compound & symmetry & system & theory & result & experimental value \\
\hline
rhombohedral GeSc$_{2}$Te$_{4}$ & R$\bar{3}$m & +1.5% biaxial strain in the (0001) plane & r²SCAN+rVV10 & strain along the (0001) plane normal -1.006 % & - \\
orthorhombic Ga$_{2}$Al$_{2}$SbAs$_{3}$ & Pmm2 & -0.75% biaxial strain in the (001) plane & DFT-PBEsol & lowest Γ-point phonon frequency excluding acoustic modes (imaginary reported as negative) 52.57 cm^-1 & - \\
orthorhombic InAs & Cmc2$_{1}$ & - & r²SCANh & calculated E$_{gap}$ 0.58 eV & InAs (phase not stated): band gap = 0.36 eV (typical value) \\
AgPbTeF & P4/nmm & - & DFT-r2SCAN & V/N 22.7 Å^3/atom & - \\
orthorhombic AuRbSe & Cmcm & - & DFT-PBEsol & V/N 32.0 Å^3/atom & volume = 31.76 Å³/atom (diffraction) \\
monoclinic Ga$_{2}$Se$_{3}$ & C2/m & - & vdW-DF2 & V/N 28.7 Å^3/atom & Ga2Se3 (Cc): volume = 24.56 Å³/atom (diffraction) \\
half-Heusler BiRhTi & - & - & DFT (LDA) & Hill shear modulus 46.07 GPa; aggregate Young's modulus Y (VRH) 125.3 GPa; elastic stiffness constant C$_{11}$ 212.9 GPa; elastic stiffness constant C$_{12}$ 117.9 GPa; elastic stiffness constant C$_{44}$ 45.13 GPa & - \\
rhombohedral RbCO$_{3}$ & R$\bar{3}$c & - & SevenNet-l3i5 (machine-learned potential) & elastic stiffness constant C$_{44}$ 8.13 GPa; Poisson's ratio (Voigt–Reuss–Hill average) 0.360; polycrystalline P-wave velocity 3.343 km/s; transverse acoustic velocity v$_{T}$ in polycrystalline form 1.565 km/s; Θ$_{D}$ (elastic) 189.0 K & - \\
K2PdS3 & C2/m & - & DFT-r2SCAN & formation energy -0.75 eV/atom & - \\
monoclinic Ga$_{5}$In$_{2}$P$_{4}$As$_{3}$ & Cm & - & DFT-HSE06 & V/N 22.9 Å^3/atom & - \\
tetragonal In$_{4}$C$_{2}$SSe & I$\bar{4}$ & - & DFT-PBEsol & Θ$_{D}$ (elastic) 300.1 K & - \\
LiCaBN2 & I-4m2 & - & PET-OMAD-S (machine-learned potential) & V/N 15.9 Å^3/atom & - \\
Sr4MnCuO6 & C2/m & - & DFT-PBEsol & V/N 14.3 Å^3/atom & - \\
TiVInC & P-6m2 & - & DFT-HSE06 & DOS near E$_{F}$ (about ±0.2 eV) 0.300 states/eV per atom & - \\
rhombohedral Pb$_{5}$Mg$_{2}$S$_{4}$Se$_{3}$ & R3m & - & HISS & V/N 25.0 Å^3/atom & - \\
trigonal Sc$_{2}$S$_{3}$ & P$\bar{3}$m1 & - & HSE06+D3(BJ) & calculated E$_{gap}$ 2.28 eV & Sc2S3 (Fddd): optical gap = 2.53 eV (at an unstated temperature, by diffuse reflectance, on a powder) \\